PET-OMAD-S (machine-learned potential) gives Ca2Rh2In7Sn (Pmm2) (middle pair) (remark: doubtful: the cell, or its vacuum, may be too small for this result) an interaction energy of the pair (negative for attraction) of 0.015 eV.

HSEsol gives Li4Be2SnGe (P-4m2) (remark: doubtful: it includes the strain energy of another functional's geometry) an energy of mixing from Li2BeSn and Li2BeGe in the F-43m structure of 13.07 meV/atom.

OFR2 gives orthorhombic CaIn2SnBi2 (Pmc21) (remark: doubtful: it includes the strain energy of another functional's geometry) an energy of formation of -0.22 eV per atom.

GAM gives the (110) surface plane of tetragonal Co2PdAl3 (P4/mmm) (slab thickness = 7.9 Å) a net moment of 0.22 μB per atom.

DFT-HSE06 gives the (10-10) surface of ScAuIn (P63/mmc) (4.1 Å film) (remark: doubtful: it includes the strain energy of another functional's geometry) a surface energy of 1.29 J/m².

DFT-HSE06 predicts that the (110) surface plane of monoclinic Ca2Ni3O8 (C2/m) (slab thickness = 10.0 Å) has a mean distance to the nearest neighbour of 1.876 Å, a distance between the film's outermost nuclei of 8.619 Å and a shortest distance between two atoms of 1.713 Å.

DFT-HSE06 predicts that a neutral Br vacancy defect (Vac_Br) in monoclinic Ag3BrI2 (Cm) (30 atoms/cell) has a theoretical widest gap near the Fermi level of 2.836 eV and a theoretical gap between filled and empty levels of 0.000 eV.

BLYP gives the (100) surface plane of tetragonal Ta2Ni3 (P4/nmm) (slab thickness = 7.8 Å) a work function of 3.38 eV.

DFT (LDA) predicts that a 2D form of monoclinic Mo3S2SeTe3 (Cm) (2L) (remark: doubtful) has an ionization potential of 5.41 eV.

r2SCAN+rVV10 gives the (111) surface plane of cubic Cs2ThCl6 (Fm-3m) (slab thickness = 12.3 Å) a surface energy of 0.13 J/m².

DFT-PBEsol predicts that a neutral Pt vacancy defect (Vac_Pt) in tetragonal CrPt2Al (P4/mmm) (32 atoms/cell) has a density of states within about 0.4 eV of the Fermi level of 0.657 states/eV per atom, a spin polarisation near the Fermi level of 35.20 %, a net spin moment of the cell of 28.73 μB and a largest spin moment on one atom of 3.183 μB.

DFT-HSE06 gives a neutral Mg interstitial (Mg_i) in monoclinic MgCd2Se3 (Cm) (24 atoms/cell) a theoretical widest gap near the Fermi level of 1.004 eV and a theoretical gap between filled and empty levels of 0.650 eV.

Experiment gives CeScSi (I4/mmm) a volume of 24.26 Å³/atom (diffraction). MACE-MPA-0 (machine-learned potential) gives tetragonal CeScSi (I4/mmm) a volume of 23.5 Å³ per atom.

DFT-HSE06 gives the (110) surface of VRu2Ga (Fm-3m) (4.2 Å film) (remark: doubtful: it includes the strain energy of another functional's geometry) a surface energy of 2.67 J/m².

AM05 gives Cd at the Mg position (Cd_Mg) in monoclinic Ba3Mg2Al7 (C2/m) (1 of 6 replaced) (remark: doubtful: it includes the strain energy of another functional's geometry) a substitution energy of -0.22 eV.

HSEsol predicts that the (101) surface plane of tetragonal Rh4PtGa5 (P4/mmm) (slab thickness = 8.6 Å) has a theoretical band gap of 0.00 eV.

HISS predicts that the neutral O interstitial (O_i) in tetragonal ordered Ta7W0.5Mo0.5 (P4/mmm) (32 atoms/cell) has a density of states within about 0.4 eV of the Fermi level of 0.817 states/eV per atom.

DFT-r2SCAN gives Re at the Lu position (Re_Lu) in monoclinic LuVO4 (lutetium orthovanadate) (C2/c) (1 of 4 replaced) a net spin moment of the cell of 4 μB.

DFT-PBEsol predicts that the (111) surface of Y6Al2C (Fm-3m) (11.1 Å film) has a density of states within about 0.2 eV of the Fermi level of 0.740 states/eV per atom.

WC predicts that a (110)-oriented slab of BaSrIn (approximately 14 Å thick, with Na on the outermost Ba sites) has a work function of 2.11 eV.

SOGGA gives Hf at the La position (Hf_La) (site 2 of 2) in triclinic La2W2O9 (1 of 4 replaced) a net spin moment of the cell of 0.999 μB and a largest spin moment on one atom of 0.489 μB.

DFT-r2SCAN gives the neutral C interstitial (C_i) in orthorhombic HfMoSi (Pnma) (24 atoms/cell) a density of states within about 0.4 eV of the Fermi level of 0.449 states/eV per atom.

PET-MAD-S 1.6 (machine-learned potential) predicts that trigonal Rb2KAt3 (P-3m1) (remark: without LO-TO splitting) has a top optical phonon of 105 cm⁻¹.

DFT-HSE06 predicts that the (11-20) surface plane of trigonal CsCrVCl6 (P312) (slab thickness = 12.4 Å) has a net moment of 0.67 μB per atom.

DFT-PBEsol gives Pb4SnTe5 (I4/mmm) a volume of 33.0 Å³ per atom.

vdW-DF-C09 gives monoclinic Bi2Si2O7 (C2/m) an energy of formation of -2.22 eV per atom.

rVV10 gives Mo4SSe6Te (P3m1) a theoretical widest gap near the Fermi level of 0.258 eV and a theoretical gap between filled and empty levels of 0.258 eV.

optB88-vdW gives the (010) surface of Sc4FeTe (C2/c) (12.1 Å film) a density of states within about 0.2 eV of the Fermi level of 1.251 states/eV per atom.

DFT-PBEsol predicts that tetragonal Cs2NiBr5 (I4mm) has an energy of formation of -1.22 eV per atom.

DFT-PBEsol gives hexagonal V4AuAlC2 (P-6m2) a lowest optical phonon at the zone centre (negative if imaginary) of 86.75 cm⁻¹.

WC predicts that the (11-20) surface plane of rhombohedral K4HgP2 (R-3m) (slab thickness = 11.2 Å) (remark: doubtful: it includes the strain energy of another functional's geometry) has a surface energy of 0.37 J/m².

DFT-HSE06 predicts that neutral Ga on the Mg site (Ga_Mg) in trigonal Mg3Y3Cu2Ga (P31m) (27-atom simulation cell, with respect to the elemental phases) (remark: doubtful: it includes the strain energy of another functional's geometry) has a defect formation energy of -0.91 eV.